Computed values

| Crystal | Symmetry | Theory | Result | experimental value |
|---|---|---|---|---|
| YMgAg | P-62m | DFT-r2SCAN | electron phonon coupling lambda 0.41; three lowest branches share of lambda 26 %; superconducting temperature 0.26 K; superconducting temperature anisotropic 0.27 K; superconducting temperature by McMillan's formula 0.31 K; superconducting temperature by Allen and Dynes formula 0.31 K | - |
| MgIn7 | Fm-3m | DFT-r2SCAN | electron phonon coupling lambda 0.85; three lowest branches share of lambda 24 %; superconducting temperature 3.0 K; superconducting temperature anisotropic 3.1 K; superconducting temperature by McMillan's formula 3.2 K; superconducting temperature by Allen and Dynes formula 3.4 K | - |
| BaIrIn2 | Cmcm | PBEsol with spin–orbit coupling | electron phonon coupling lambda 0.43; three lowest branches share of lambda 31 %; superconducting temperature 0.27 K; superconducting temperature anisotropic 0.31 K; superconducting temperature by McMillan's formula 0.32 K; superconducting temperature by Allen and Dynes formula 0.32 K | - |
| Rh3Zn2Sn | P-3m1 | DFT-r2SCAN | electron phonon coupling lambda 0.07; three lowest branches share of lambda 35 %; superconducting temperature 0.00 K; superconducting temperature anisotropic 0.00 K; Sommerfeld coefficient with phonon enhancement 3.9 mJ/(K² mol of formula units); states of both spins at Fermi level 0.26 per eV per atom | - |
| Zr5Sb3As | P63/mcm | DFT-r2SCAN | electron phonon coupling lambda 0.75; three lowest branches share of lambda 13 %; superconducting temperature 5.1 K; superconducting temperature anisotropic 5.8 K; superconducting temperature by McMillan's formula 5.4 K; superconducting temperature by Allen and Dynes formula 5.6 K | - |
| NdRhSi3 | I4mm | DFT-r2SCAN | electron phonon coupling lambda 0.51; three lowest branches share of lambda 21 %; superconducting temperature without 4f moments 1.7 K; superconducting temperature anisotropic without 4f moments 1.9 K; superconducting temperature by McMillan's formula without 4f moments 2.0 K; superconducting temperature by Allen and Dynes formula without 4f moments 2.0 K | - |
| HfCuSi2 | P4/nmm | PBEsol with spin–orbit coupling | electron phonon coupling lambda 0.35; three lowest branches share of lambda 20 %; superconducting temperature 0.14 K; superconducting temperature anisotropic 0.16 K; superconducting temperature by McMillan's formula 0.17 K; superconducting temperature by Allen and Dynes formula 0.17 K | - |
| TiAl3-type Pd3In | I4/mmm | DFT-r2SCAN | electron phonon coupling lambda 0.13; three lowest branches share of lambda 33 %; superconducting temperature 0.00 K; superconducting temperature anisotropic 0.00 K; Sommerfeld coefficient with phonon enhancement 3.7 mJ/(K² mol of formula units); states of both spins at Fermi level 0.34 per eV per atom | - |
| ErPd3S4 | Pm-3n | DFT-r2SCAN | electron phonon coupling lambda 0.61; three lowest branches share of lambda 7 %; superconducting temperature without 4f moments 2.2 K; superconducting temperature anisotropic without 4f moments 2.5 K; superconducting temperature by McMillan's formula without 4f moments 2.5 K; superconducting temperature by Allen and Dynes formula without 4f moments 2.6 K | - |
| Mo2C | Pnnm | DFT-r2SCAN | electron phonon coupling lambda 0.74; three lowest branches share of lambda 29 %; superconducting temperature 7.9 K; superconducting temperature anisotropic 8.4 K; superconducting temperature by McMillan's formula 8.6 K; superconducting temperature by Allen and Dynes formula 8.9 K | Mo2C (Pbcn): electron–phonon coupling constant = 0.51 (polycrystal, by McMillan's formula, inverted McMillan formula); Mo2C (phase not stated): superconducting temperature = 2.78 K |
| WMo | Fd-3m | PBEsol with spin–orbit coupling | electron phonon coupling lambda 0.32; three lowest branches share of lambda 23 %; superconducting temperature 0.00 K; superconducting temperature anisotropic 0.00 K; Sommerfeld coefficient with phonon enhancement 2.8 mJ/(K² mol of formula units); states of both spins at Fermi level 0.45 per eV per atom | - |
| Li2AgPb | F-43m | DFT-r2SCAN | electron phonon coupling lambda 0.47; three lowest branches share of lambda 57 %; superconducting temperature 0.40 K; superconducting temperature anisotropic 0.41 K; superconducting temperature by McMillan's formula 0.53 K; superconducting temperature by Allen and Dynes formula 0.54 K | - |
| Zr5GeSb3 | P63/mcm | DFT-r2SCAN | electron phonon coupling lambda 0.39; three lowest branches share of lambda 8 %; superconducting temperature 0.25 K; superconducting temperature anisotropic 0.31 K; superconducting temperature by McMillan's formula 0.29 K; superconducting temperature by Allen and Dynes formula 0.29 K | - |
| LaNiAg | Cmcm | DFT-r2SCAN | electron phonon coupling lambda 0.52; three lowest branches share of lambda 24 %; superconducting temperature 0.89 K; superconducting temperature anisotropic 0.94 K; superconducting temperature by McMillan's formula 1.0 K; superconducting temperature by Allen and Dynes formula 1.0 K | - |
| Sc2HfAl9 | P4/mmm | DFT-r2SCAN | electron phonon coupling lambda 0.26; three lowest branches share of lambda 18 %; superconducting temperature 0.00 K; superconducting temperature anisotropic 0.00 K; Sommerfeld coefficient with phonon enhancement 11 mJ/(K² mol of formula units); states of both spins at Fermi level 0.31 per eV per atom | - |
| Ca2Pt2Ga | C2/c | PBEsol with spin–orbit coupling | electron phonon coupling lambda 0.25; three lowest branches share of lambda 13 %; superconducting temperature 0.00 K; superconducting temperature anisotropic 0.00 K; Sommerfeld coefficient with phonon enhancement 5.1 mJ/(K² mol of formula units); states of both spins at Fermi level 0.34 per eV per atom | - |
| MoP | I41md | DFT-r2SCAN | electron phonon coupling lambda 0.56; three lowest branches share of lambda 43 %; superconducting temperature 3.3 K; superconducting temperature anisotropic 4.8 K; superconducting temperature by McMillan's formula 3.7 K; superconducting temperature by Allen and Dynes formula 3.8 K | - |
| Fe2Co4AlSi | R-3m | DFT-PBEsol | electron phonon coupling lambda (carriers by spin, minority) 0.10; transport electron phonon coupling (carriers by spin, minority) 0.12 | - |
| LaIrP | I41md | DFT-r2SCAN | electron phonon coupling lambda 0.81; three lowest branches share of lambda 29 %; superconducting temperature 5.4 K; superconducting temperature anisotropic 5.4 K; superconducting temperature by McMillan's formula 5.8 K; superconducting temperature by Allen and Dynes formula 6.1 K | electron–phonon coupling constant = 0.67 (by McMillan's formula, review quoting the group's 2014 measurements), superconducting temperature = 5.3 K |
| B2 IrAl | Pm-3m | PBEsol with spin–orbit coupling | electron phonon coupling lambda 0.10; three lowest branches share of lambda 84 %; superconducting temperature 0.00 K; superconducting temperature anisotropic 0.00 K; Sommerfeld coefficient with phonon enhancement 1.0 mJ/(K² mol of formula units); states of both spins at Fermi level 0.20 per eV per atom | - |
| Ti5Al2C3 MAX phase | - | DFT-r2SCAN | electron phonon coupling lambda 0.18; three lowest branches share of lambda 13 %; superconducting temperature 0.00 K; superconducting temperature anisotropic 0.00 K; Sommerfeld coefficient with phonon enhancement 8.4 mJ/(K² mol of formula units); states of both spins at Fermi level 0.30 per eV per atom | - |
| D019 Ti3Ga | - | DFT-r2SCAN | electron phonon coupling lambda 0.27; three lowest branches share of lambda 17 %; superconducting temperature 0.00 K; superconducting temperature anisotropic 0.00 K; Sommerfeld coefficient with phonon enhancement 6.5 mJ/(K² mol of formula units); states of both spins at Fermi level 0.54 per eV per atom | - |
| ZrNi4P2 | P42/mnm | DFT-r2SCAN | electron phonon coupling lambda 0.42; three lowest branches share of lambda 13 %; superconducting temperature 0.56 K; superconducting temperature anisotropic 0.91 K; superconducting temperature by McMillan's formula 0.64 K; superconducting temperature by Allen and Dynes formula 0.65 K | - |
| Pt4Si | P4/nmm | PBEsol with spin–orbit coupling | electron phonon coupling lambda 0.22; three lowest branches share of lambda 22 %; superconducting temperature 0.00 K; superconducting temperature anisotropic 0.00 K; Sommerfeld coefficient with phonon enhancement 6.0 mJ/(K² mol of formula units); states of both spins at Fermi level 0.41 per eV per atom | - |